Calculated properties

formula  symmetry  case  theory  remark  result  measured
unmodified β-Ga2O3(010) surface  -  reaction Ga* + Al(CH3)3(g) → [1 Al in Ga's place]* + Ga(CH3)3(g) at a top Ga atom (originally bonded to 3 O), periodic surface cell, 1.37 nm² in area  rev-vdW-DF2//r2SCAN+rVV10  not checked against measurements; the surface is metastable, as it has a lower form  reaction energy of the conversion -2.21 eV  -
non-crystalline Si3N4 with 4.3 surface NH2 and 4.3 surface NH per square nanometer  -  reaction [C6H4N3]* + Ru(EtCp)2 → EtCp* + [C6H4N3]Ru(EtCp) (Ru(EtCp)2 = bis(ethylcyclopentadienyl)ruthenium) at a full inhibitor layer of benzotriazole (bound by benzotriazole + NH2* → C6H4N3* + NH3; 3.4 per nm²), less one molecule per cell,, in-plane cell area 1.16 nm², pressure of the gas 10 Pa  transition-state theory on ωB97M-V//r2SCAN+rVV10  not checked against measurements; from a constrained structure, not a true saddle; its edge-sharing tetrahedra may be unusually reactive; one patch of a glass that a learned potential made; the final products' energy is unknown; the slab has a lower form; with estimated vibrations  log10 of the net rate per site in s⁻¹, ignoring competing reactions (150 °C) -53.3; log10 of the net rate per site in s⁻¹, ignoring competing reactions (250 °C) -42.8; log10 of the net rate per site in s⁻¹, ignoring competing reactions (350 °C) -36.2  -
reaction MoCp2Cl2* + Si* → MoCp2Cl* + SiCl* on Mo(110)  -  -  r2SCAN+rVV10//rev-vdW-DF2  the same calculation in rev-vdW-DF2 missed its lab check; the barrier may be too low, as DFT didn't follow the whole path; the barrier may be far too high, as the path may not begin at the reactant's lowest pose  activation barrier from the separately adsorbed reactants 1.37 eV  -
hydroxylated cubic bixbyite In2O3(111) (3.4 bridging OH/nm²)  -  Hf atom (in C9H24HfN3; bonded to 3 N, and to 2 O of the surface) of the adsorbed product of the step O-H* + Hf(NEtMe)4 → O-Hf(NEtMe)3* + HNEtMe, surface coverage 0.56 nm⁻²  r2SCAN+rVV10  the product may have lower forms  shortest bond length Hf-N 2.06 Å; longest bond length Hf-N 2.20 Å; shortest bond length Hf-O (to the surface) 1.91 Å; longest bond length Hf-O (to the surface) 2.24 Å; height above the adsorbate-free surface's top heavy atom 1.5 Å  -
(101) surface of α-cristobalite SiO2 with 4.9 Q³ silanols/nm²  -  band of the antisymmetric Zr-Cl stretch of Cl bonded to Zr (one mode per cell) at the reacting site after the step Hf-O-H* + ZrCl4 → Hf-O-ZrCl3* + HCl (earlier: HfCl4 binds at O-H and loses Cl as HCl, then H2O replaces the grafted group's Cl with OH, releasing HCl (three times)), computational cell 1.6 nm² in area  PBEsol  not checked against measurements; the product may have lower forms  infrared intensity (per cell, field normal to the surface) 40 km/mol  -
single Cu adatom on In-substituted Ta(110) (In in 1/4 of the top layer)  -  -  RPBE  the same calculation in r2SCAN+rVV10 missed its lab check on metal adatoms; the added element's arrangement is assumed  adsorption energy from the free atom (negative if bound) -3.062 eV  -
AlPd (110)  P2_13  outer planes as cut: AlPd/Pd/Pd/AlPd at depths of 0.0/0.7/1.0/1.7 Å  optB88-vdW//rev-vdW-DF2  not checked against measurements  surface energy (at mid-range chemical potentials) 1.82 J/m2  -
tungsten silicide (WSi2)  I4/mmm  C11b crystal, stretched in the [100] direction, cell otherwise free to relax  r2SCAN  -  volume change (at 1% tensile strain) 0.7 %; volume change (at 2.5% tensile strain) 1.6 %; volume change (at 5% tensile strain) 3.2 %; volume change (at 7.5% tensile strain) 4.8 %; volume change (at 10% tensile strain) 6.4 %; volume change (at 12.5% tensile strain) 8.0 %  -
LaF3 (0001)  -  reaction La(CH3)* + F* + CH4(g) → La(CH3)2* + HF(g) at a top La atom (originally bonded to 9 F), periodic surface cell, 1.33 nm² in area  HSE06-D3(BJ)//r2SCAN+rVV10  not checked against measurements  reaction energy of the ligand's uptake 2.90 eV  -
hafnium(III) nitride (HfN)  Fm-3m  vacancy-mediated migration of ruthenium, at a N lattice site with a paired N vacancy, rich limits bounded by the pure elements or by spontaneously forming vacancies, no competing compounds included  PBEsol on r2SCAN geometries  the same calculation in r2SCAN missed its lab check; diffusion in real samples may be far faster  activation energy of diffusion with equilibrium vacancies (Hf-rich) 3.11 eV; activation energy of diffusion with equilibrium vacancies (N-rich) 5.00 eV  -
periclase (magnesium monoxide)  -  As_Mg  DD-RSH-CAM  -  zero phonon line (hole capture at charge 0) 6.57 eV; relaxation energy (hole capture at charge 0) 1.98 eV; mean phonon energy (hole capture at charge 0) 67 meV; lower bound on the Huang Rhys factor (hole capture at charge 0) 29.7; classical barrier to nonradiative capture (hole capture at charge 0) 2.66 eV; emission peak if radiative (hole capture at charge 0) 4.59 eV  -
monoclinic (P21/c) Hf0.5Zr0.5O2 with Y on 6.25% of the cation sites, Sc on 6.25% of the cation sites and compensating vacancies on 3.12% of the O sites  -  stress-free, one quasi-random Hf14Zr14Y2Sc2O62 cell  PBEsol  not checked against measurements  shortest edge of the pseudocubic cell 5.158 Å; middle edge of the pseudocubic cell 5.183 Å; longest edge of the pseudocubic cell 5.312 Å  -
bare NiSi(010), in the setting Pnma, whose b is the shortest axis  -  C atom (bonded to 3 H and S) of intact adsorbed MeSH, coverage 0.89 per nm²  r2SCAN+rVV10  the thin slab distorts; the surface is metastable, as it has a lower form; at best metastable, as a reacted form is lower  bond length C-H 1.09 Å; bond length C-S 1.82 Å; height above the adsorbate-free surface's top heavy atom 3.2 Å  -
Ir(111) bearing 1.0 terrace Br per nm²  -  etch step *IrBr + *Br → IrBr2(g) (the Ir is an adatom, and takes Br from the terrace), periodic surface cell, 1.02 nm² in area  r2SCAN+rVV10  not checked against measurements; the saddle may be that of another motion  activation barrier 0.32 eV; reverse barrier (from the adsorbed products) 0.09 eV  -
m-phase Hf0.5Zr0.5O2 (P21/c), Mo dopant at 12.5% of cation sites, compensating cation vacancies at 6.25% of cation sites  -  no applied stress, one SQS realization with cell contents Zr14Hf12Mo4O64  PBEsol  not checked against measurements  shortest edge of the pseudocubic cell 5.073 Å; middle edge of the pseudocubic cell 5.170 Å; longest edge of the pseudocubic cell 5.300 Å  -
gas-phase oxidative addition of SiH2Cl2 to Co(CO)3 to form CoH(SiHCl2)(CO)3  -  -  collision-limit rate theory on PW6B95-D3(BJ)//ωB97X-D3(BJ)  the same calculation in ωB97M-V missed its lab check on rates; no saddle was found, and the real rate may be far lower; may be far slower at low pressure; a second search found a slower path, over a saddle; the bond is only partly broken in the product  log10 of an upper bound on the rate constant in cm³ molecule⁻¹ s⁻¹ (100 °C, high-pressure limit) -9.5; log10 of an upper bound on the rate constant in cm³ molecule⁻¹ s⁻¹ (200 °C, high-pressure limit) -9.6; log10 of an upper bound on the rate constant in cm³ molecule⁻¹ s⁻¹ (300 °C, high-pressure limit) -9.9; log10 of an upper bound on the rate constant in cm³ molecule⁻¹ s⁻¹ (400 °C, high-pressure limit) -10.4  -
cobalt-doped tetragonal ZrO2 (space group P42/nmc) with Co on 3.12% of its cation sites and compensating vacancies on 1.56% of its O sites  -  no applied stress, one SQS realization with cell contents Zr31CoO63  HSE06  not checked against measurements  shortest edge of the pseudocubic cell 5.076 Å; middle edge of the pseudocubic cell 5.076 Å; longest edge of the pseudocubic cell 5.188 Å  -
gaseous TaCl4(OSiH3)  -  name: tetrachloro(siloxo)tantalum  binary-encounter-Bethe (BEB) theory on Hartree-Fock orbitals with an ωB97M-V threshold  not checked against measurements; Hartree-Fock's electronic state may differ from DFT's  electron-impact ionization rate coefficient (Maxwellian electrons, kT = 2 eV) 2.4e-16 m³/s; electron-impact ionization rate coefficient (Maxwellian electrons, kT = 3 eV) 2.7e-15 m³/s; electron-impact ionization rate coefficient (Maxwellian electrons, kT = 5 eV) 2.2e-14 m³/s; electron-impact ionization rate coefficient (Maxwellian electrons, kT = 10 eV) 1.3e-13 m³/s  -
undercoordinated C atom with three Si neighbours near the interface of 4H-SiC/SiO2 on the polar faces of the 4H-SiC  -  0.8 Å into the 4H-SiC from interface 2, the C face, (000-1), of 4H-SiC against SiO2, total charge 0, reaction: C-H → bare C + H in a nearby bond  r2SCAN  one path at one site in one model; the same calculation in HSE06 missed its lab check  forward barrier 3.51 eV; reverse barrier 0.29 eV; reaction energy (final less initial state) 3.22 eV  -
bare Ag(111) following iodine adsorption, 1.2 × 10¹⁴ cm⁻² I added  -  removal of one surface atom as Ag(g), periodic surface cell, 0.86 nm² in area  RPBE//r2SCAN+rVV10  not checked against measurements; an upper bound  removal energy (at the easiest site found, with any ligands taken from the surface) 2.25 eV  -
Ca3O7Ti2  Cmc2_1  -  HSE06 on r2SCAN+rVV10 geometries  -  calculated band gap 4.11 eV  band gap = 3.94 eV (single crystal, 300 K, optical absorption)
titanium trialuminide (TiAl3)  I4/mmm  N_i, lowest-energy site, N coordinated by 4 Al and 2 Ti  r2SCAN  -  shortest N-Al distance 1.97 Å; shortest N-Ti distance 1.99 Å; distance of N from the nearest ideal Ti site 1.91 Å  -
CCHCHCHCCHCH2CO* + O* → CCHCHCHCCCH2CO* + OH* on Rh(211)  -  -  harmonic transition-state theory on optB88-vdW//rev-vdW-DF2  the same calculation in rev-vdW-DF2 missed its lab check on barriers  log10 of the forward rate constant in s⁻¹ (200 °C, per site at unit coverages) -1.1; log10 of the forward rate constant in s⁻¹ (300 °C, per site at unit coverages) 1.5; log10 of the forward rate constant in s⁻¹ (400 °C, per site at unit coverages) 3.4; log10 of the backward rate constant in s⁻¹ (300 °C, per site at unit coverages) -0.5  -
Si(100)-(2×1), with one H on each dimer atom  -  reaction Si-H* + Ru(C6H6)(chd) → Si-Ru(C6H6)(chd·H)* (Ru(C6H6)(chd) = (benzene)(1,3-cyclohexadiene)ruthenium), 1.18 nm² cell  rev-vdW-DF2//r2SCAN+rVV10  not checked against measurements  reaction energy (from the separated reactants to the adsorbed products) -0.60 eV  -